AuCd4 (space group I4/mmm)
functional: GGA-PBEsol
remark: without LO-TO splitting
highest phonon wavenumber at q = 0 (without LO–TO splitting): 124 cm-1

In2ScB2N5 (space group #160)
functional: PET-OMat-S (machine-learned potential)
remark: without LO-TO splitting
highest phonon wavenumber at q = 0 (without LO–TO splitting): 1203 cm-1

LaPdCuCd (space group #160)
functional: PET-OMat-S (machine-learned potential)
remark: without LO-TO splitting
highest phonon wavenumber at q = 0 (without LO–TO splitting): 162 cm-1

In4GaAs3Bi2 (space group Imm2)
functional: MACE-MPA-0 (machine-learned potential)
remark: without LO-TO splitting
highest phonon wavenumber at q = 0 (without LO–TO splitting): 148 cm-1

HfTi2NiSi4 (space group #6)
functional: MACE-MPA-0 (machine-learned potential)
remark: without LO-TO splitting
highest phonon wavenumber at q = 0 (without LO–TO splitting): 401 cm-1

MnFeHfSn2 (space group #119)
functional: LDA
remark: without LO-TO splitting
highest phonon wavenumber at q = 0 (without LO–TO splitting): 260 cm-1

RuZn (space group #221)
functional: SevenNet-l3i5 (machine-learned potential)
remark: without LO-TO splitting
highest phonon wavenumber at q = 0 (without LO–TO splitting): 171 cm-1

ZrNb2MoB4 (space group #166)
functional: PET-OMAD-S (machine-learned potential)
remark: without LO-TO splitting
highest phonon wavenumber at q = 0 (without LO–TO splitting): 644 cm-1

Sc3Fe2Au (space group #123)
functional: PET-OMat-S (machine-learned potential)
remark: without LO-TO splitting
highest phonon wavenumber at q = 0 (without LO–TO splitting): 273 cm-1

K7CuO4 (space group Imm2)
functional: MACE-MPA-0 (machine-learned potential)
remark: doubtful: it relaxed to a cell whose proportions differ from the given one's by over 8%; without LO-TO splitting
highest phonon wavenumber at q = 0 (without LO–TO splitting): 367 cm-1

TaAu2Cu (space group P4/mmm)
functional: EAM (force field)
remark: doubtful: it relaxed to a cell whose proportions differ from the given one's by over 8%; without LO-TO splitting
highest phonon wavenumber at q = 0 (without LO–TO splitting): 168 cm-1

CoMoIrRh (space group #47)
functional: PET-OMat-S (machine-learned potential)
remark: without LO-TO splitting
highest phonon wavenumber at q = 0 (without LO–TO splitting): 198 cm-1

Rh5Ni (space group #164)
functional: SevenNet-l3i5 (machine-learned potential)
remark: without LO-TO splitting
highest phonon wavenumber at q = 0 (without LO–TO splitting): 306 cm-1

HgSnAs (space group C2)
functional: PET-OMat-S (machine-learned potential)
remark: without LO-TO splitting
highest phonon wavenumber at q = 0 (without LO–TO splitting): 222 cm-1

CH3N3O2Se (space group #2), at a pressure of 4 GPa
functional: r2SCAN+D3(BJ)
remark: without LO-TO splitting
highest phonon wavenumber at q = 0 (without LO–TO splitting): 3216 cm-1

Au7Pt2 (space group #162)
functional: SevenNet-l3i5 (machine-learned potential)
remark: without LO-TO splitting
highest phonon wavenumber at q = 0 (without LO–TO splitting): 124 cm-1

Cs2FeH4 (space group #139)
functional: SevenNet-0 (machine-learned potential)
remark: without LO-TO splitting
highest phonon wavenumber at q = 0 (without LO–TO splitting): 1504 cm-1

Hf5C4O (space group R-3m)
functional: MACE-MPA-0 (machine-learned potential)
remark: without LO-TO splitting
highest phonon wavenumber at q = 0 (without LO–TO splitting): 654 cm-1

BaFeGeO6 (space group #149)
functional: SevenNet-l3i5 (machine-learned potential)
remark: without LO-TO splitting
highest phonon wavenumber at q = 0 (without LO–TO splitting): 570 cm-1

IrNiAg3Pt2 (space group #8)
functional: SevenNet-l3i5 (machine-learned potential)
remark: without LO-TO splitting
highest phonon wavenumber at q = 0 (without LO–TO splitting): 206 cm-1

MgPbZn2Se2S2 (space group #8)
functional: PET-OMat-S+D3(BJ) (machine-learned potential)
remark: without LO-TO splitting
highest phonon wavenumber at q = 0 (without LO–TO splitting): 331 cm-1

EuCo4As3 (space group P4/mmm)
functional: GGA-PBEsol
remark: without LO-TO splitting
highest phonon wavenumber at q = 0 (without LO–TO splitting): 319 cm-1

O3-LiCrO2, uniaxial strain ε = -1.6% along [0001]
functional: GGA-PBEsol
remark: not the ground state; without LO-TO splitting
highest phonon wavenumber at q = 0 (without LO–TO splitting): 570 cm-1
experiment: unstrained LiCrO2 (R-3m): highest zone-centre phonon 589 cm⁻¹ (powder, Raman scattering at ambient conditions)

LiNi5 (space group #155)
functional: MACE-MPA-0 (machine-learned potential)
remark: without LO-TO splitting
highest phonon wavenumber at q = 0 (without LO–TO splitting): 453 cm-1